Computed values

Sr2MgMoO6 (P-1), Cl substituting for O (site 1 of 3), 1 in 24
functional: mBEEF
computed widest DOS gap near the Fermi level EF: 2.536 eV
computed occupied-unoccupied gap: 0.000 eV
experiment: undoped Sr2MgMoO6 (P-1): optical gap = 2.7 eV (at room temperature, from the onset of optical absorption)